According to r²SCAN+rVV10, the (001) monoclinic IrCoSi2 surface (space group P2_1) (thickness t = 9.2 Å) (remark: doubtful: it includes the strain energy of another functional's geometry) has an E_surf of 2.0 J/m^2.
According to LDA, CoNiAl2 (space group P21) has a D(E) averaged from about 0.2 eV below to about 0.2 eV above E_F of 0.760 states/eV per atom.
At the LDA level, the (101) tetragonal iron hemiboride surface (space group I4/mcm) (thickness t = 6.4 Å) shows a net spin moment of 1.4 Bohr magnetons per atom.
According to WC, the (010) orthorhombic AuCuSb surface (space group Pmm2) (thickness t = 10.5 Å) has a calculated bandgap energy of 0.0 eV.
According to LDA, tetragonal KAg (space group P4/mmm) has a D(E) averaged from about 0.4 eV below to about 0.4 eV above E_F of 0.183 states/eV per atom, a ħω_p (directional average) of 3.125 eV, a basal-plane Drude plasma energy ħω_p of 3.177 eV, a c-axis unscreened plasma energy of 3.018 eV, a direction-averaged ρλ of 38.50 10⁻¹⁶ Ω m² and a ρλ perpendicular to the c-axis of 36.45 10⁻¹⁶ Ω m².
According to PBEsol, a neutral vacancy on the Hf sublattice in tetragonal TiHfCN (space group P4/mmm) ((001) biaxial strain ε = -1% (indexed on the ordered crystal's axes), 32 atoms per cell) has a D(E) averaged from about 0.4 eV below to about 0.4 eV above E_F of 0.212 states/eV per atom.
According to HSE06@PBE, monoclinic Al8Te2Se3S3 (space group Cm) has a calculated bandgap energy of 1.8 eV.
According to PBEsol, hexagonal CoCu (space group P-6m2) has a D(E) averaged from about 0.2 eV below to about 0.2 eV above E_F of 1.052 states/eV per atom, a ⟨v_F⟩ of 3.036 10⁵ m/s, a near-E_F spin polarization of -66.78 %, an isotropic shear modulus μ (Hill approximation) of 72.23 GPa, a polycrystalline Young's modulus (Hill) of 192.7 GPa and a single-crystal elastic constant C11 of 324.5 GPa.
At the r2SCAN level, the (010) monoclinic lithium metaborate surface (thickness t = 6.6 Å) shows an average nearest-neighbour interatomic distance of 1.480 Å, a distance between the top and bottom atomic planes of the slab of 4.578 Å and a minimum nearest-neighbour distance of 1.315 Å.
According to PET-MAD-S 1.6+D3(BJ) (machine-learned potential), the (110) surface of zinc-blende AlAs (space group F-43m) (18.2 Å film) has an E_surf of 1.0 J/m^2.
At the revPBE level, the (111) body-centered cubic molybdenum surface (thickness t = 4.6 Å) (remark: doubtful) shows a work function φ of 3.3 eV. In experiments on it, the work function is 4.4 eV (single crystal, (111) face, thermionic emission).
According to HSE06@PBE, the (100) perovskite barium zirconium trisulfide surface (space group Pnma) (thickness t = 7.1 Å) has a calculated bandgap energy of 2.8 eV. In the lab, bulk BaZrS3 (orthorhombic perovskite, Pnma) shows a band gap of 1.96 eV (single crystal, 80 K, photoluminescence).
At the PBEsol level, trigonal Al2PSb (space group P3m1) shows a bulk elastic modulus of 65 GPa.
At the PBE level, the (010) monoclinic SnSiGe surface (space group Cm) (H-passivated thin film, t = 8.4 Å) shows a valence band maximum below the vacuum level of 4.7 eV.
According to LDA, the (001) surface of MgGeO2 (space group Pnma) (5.0 Å film) (remark: doubtful: it includes the strain energy of another functional's geometry) has an E_surf of 0.6 J/m^2.
At the PBE level, Al incorporated on the Sn sublattice in monoclinic HfSn2SiO8 (space group C2/m) (site fraction 1/6) (remark: doubtful) shows a net spin magnetization integrated over the cell of 0.225 μ_B and a largest local spin magnetic moment μ_spin of 0.039 μ_B.
At the PET-MAD-S 1.6 (machine-learned potential) level, the (11-20) rhombohedral In2NAs surface (space group R3m) (thickness t = 5.8 Å) shows an E_surf of 0.6 J/m^2.
At the PBE level, the (100) surface of GaAl4P5 (space group I-4) (4.4 Å film) shows an average nearest-neighbour interatomic distance of 2.309 Å, a distance between the top and bottom atomic planes of the slab of 3.477 Å and a minimum nearest-neighbour distance of 2.280 Å.
According to r2SCAN, the (100) monoclinic Sc4InN5 surface (space group C2/m) (thickness t = 4.6 Å) has a work function φ of 3.7 eV.
At the PBE level, orthorhombic Ti2Ni2SiGe (space group Pmn2_1) shows a D(E) averaged from about 0.4 eV below to about 0.4 eV above E_F of 0.571 states/eV per atom and a ΔE_mix vs. Pnma TiNiGe and Pnma TiNiSi of 0.461 meV/atom.
According to r2SCAN, the (111) surface of purple plague (AuAl2) (space group Fm-3m) (6.9 Å film) has an average nearest-neighbour interatomic distance of 2.562 Å, a distance between the top and bottom atomic planes of the slab of 4.840 Å and a minimum nearest-neighbour distance of 2.547 Å.
According to PBE+D3(BJ), trigonal Nb4Se7Te (space group P3m1) has a lattice constant a of 3.447 Å and a c-axis lattice parameter of 24.84 Å.
According to PBE+D3(BJ), the (11-20) rhombohedral SnSiGe2 surface (space group R3m) (H-passivated thin film, t = 8.2 Å) has a calculated E_g (direct) of 1.241 eV.
At the PBE level, the (11-20) trigonal GaAl3N3P surface (space group P3m1) (thickness t = 5.0 Å) shows an average nearest-neighbour interatomic distance of 1.915 Å, a distance between the top and bottom atomic planes of the slab of 4.449 Å and a minimum nearest-neighbour distance of 1.799 Å.
At the LDA level, a free-standing 2D crystal of tetragonal WCrO6 (space group P4/n) (N = 2 layers) (remark: doubtful) shows an E_vac − E_CBM of 8.6 eV.
At the LDA level, Zn3Si2GeN6 (space group C2/m) shows an atomic volume of 9 Å^3/atom.
At the PBE level, the (110) tetragonal TaRuNiAl surface (space group P4mm) (thickness t = 6.4 Å) shows an average nearest-neighbour interatomic distance of 2.555 Å, a distance between the top and bottom atomic planes of the slab of 4.470 Å and a minimum nearest-neighbour distance of 2.461 Å.
At the PBEsol level, the (100) surface of TaWO4 (space group Cmmm) (3.5 Å film) shows a work function φ of 6.1 eV.
At the WC level, tetragonal FePt4Ni3 (space group P-4m2) shows a net spin moment of 0.7 Bohr magnetons per atom.
At the PBEsol level, trigonal ZrV2O6H2 (space group P-3m1) shows a CBM effective mass of 1.46 m_0.
According to PET-MAD-S 1.6 (machine-learned potential), the (010) orthorhombic GaAl2As3 surface (space group Imm2) (thickness t = 12.2 Å) has an E_surf of 0.9 J/m^2.
According to PBE, the (100) tetragonal Sr2HfZrO6 surface (space group I4/m) (thickness t = 5.8 Å) has an average nearest-neighbour interatomic distance of 2.098 Å, a distance between the top and bottom atomic planes of the slab of 4.805 Å and a minimum nearest-neighbour distance of 1.928 Å.